Computed values

DFT (PBE) run on rock-salt AgCl [Fm-3m] finished: V/N = 22.2 Å³ per atom; vs expt.: volume = 21.33 Å³/atom (diffraction)
DFT (PBEsol) run on Na4FeO3 [Cc], uniaxially strained by -1% along [001] finished: largest atomic spin magnetic moment = 3.016 μ_B, strain energy per atom = 0.275 meV atom⁻¹, uniaxial stress (tension positive) = -0.613 GPa
r2SCAN meta-GGA run on calcium titanium oxide [Amm2] finished: ρ_calc = 3.893 g/cm³, average nearest-neighbor distance ⟨dNN⟩ = 1.972 Å, a = 3.835 Å, length of lattice vector b = 5.448 Å, unit cell dimension c = 5.551 Å, shortest interatomic distance involving Ti = 1.842 Å; vs expt.: CaTiO3 (perovskite, Pnma): density = 4.01 g/cm³ (from specific gravity)
DFT (PBEsol) run on Hf2ZrTiN4 [Cmmm], at 2 GPa finished: V/N = 10.9 Å³ per atom
DFT (PBE) run on TaW3Si8 [Pmmm], biaxially strained by +3% in the (001) plane, cell otherwise fixed finished: average nearest-neighbor distance ⟨dNN⟩ = 2.637 Å, shortest W–neighbor distance in the first coordination shell = 2.654 Å, largest W–ligand distance in the first coordination shell = 2.702 Å
PET-OMat-S (machine-learned potential) run on InGaAlP3 [Imm2] finished: lowest zone-center optical phonon frequency (negative if imaginary) = 74.88 1/cm
DFT-LDA run on hcp cadmium metal (remark: without LO-TO splitting) finished: ω_max(Γ) = 127 1/cm
SevenNet-l3i5 (machine-learned potential) run on WTaGeSi3 [P4mm] finished: isotropic shear modulus μ (Hill approximation) = 85.52 GPa, E_VRH = 224.5 GPa, elastic constant C11 = 264.1 GPa, elastic constant C12 = 194.9 GPa, elastic constant C13 = 119.3 GPa, elastic constant C33 = 407.1 GPa
GFN1-xTB (tight binding) run on WSSe [Cm] (remark: doubtful) finished: electron effective mass = 0.65 m_0
DFT-LDA run on In2O [Pn-3m], at 2 GPa (remark: without LO-TO splitting) finished: ω_max(Γ) = 370 1/cm
DFT (PBEsol) run on MgZnO2 [Pmmn], biaxially strained by +2% in the (010) plane, cell otherwise fixed finished: strain energy per atom = 8.294 meV atom⁻¹, direction-averaged in-plane stress σip (positive for tension) = 6.953 GPa
MACE-MPA-0 (machine-learned potential) run on Li2CdTa2O7 [I4/mmm] finished: bulk elastic modulus = 118 GPa
revTPSS run on MoReS4 [R3m], at 6 GPa finished: DOS near EF (about ±0.2 eV) = 0.635 states/eV per atom
DFT (PBEsol) run on PtNi3Si4 [Pm], in the PtNi3Ge4 lattice finished: calculated band gap Eg = 0.00 eV
LAK run on CoCuAl [F-43m] finished: DOS near EF (about ±0.2 eV) = 0.852 states/eV per atom, mean carrier speed at the Fermi energy = 3.067 10⁵ m/s
DFT-LDA run on γ-Nb4N3 [I4/mmm], -1.6% equibiaxial strain in (001) finished: DOS near EF (about ±0.2 eV) = 0.374 states/eV per atom, strain energy per atom = 15.44 meV atom⁻¹, direction-averaged in-plane stress σip (positive for tension) = -13.58 GPa
PET-MAD-S 1.6 (machine-learned potential) run on BaSb2 [P6/mmm] finished: enthalpy of formation = -0.82 eV/atom
PET-OMat-S (machine-learned potential) run on SnPbGe2 [R3m] finished: enthalpy of formation = 0.15 eV/atom
SCAN run on CaZn2Sb2 [P-3m1], at 4 GPa finished: DOS near EF (about ±0.2 eV) = 0.031 states/eV per atom
GFN1-xTB (tight binding) run on MoSSe [P-6m2] (remark: doubtful: it relaxed to a cell whose proportions differ from the given one's by over 8%) finished: electron effective mass = 0.81 m_0
rev-vdW-DF2 run on rocksalt lead(II) selenide, rock-salt (B1) input geometry finished: enthalpy of formation = -0.58 eV/atom; vs expt.: formation enthalpy = -102.9 kJ/mol (298 K)
MACE-MPA-0 (machine-learned potential) run on Pb2CuTeO6 [Fm-3m] (remark: doubtful: it relaxed to a cell whose proportions differ from the given one's by over 8%) finished: enthalpy of formation = -1.07 eV/atom
MACE-MPA-0 (machine-learned potential) run on Pb2GeSiO8 [Pm] finished: bulk elastic modulus = 154 GPa
DFT (PBEsol) run on PbHgSe2 [P3m1] finished: enthalpy of formation = -0.22 eV/atom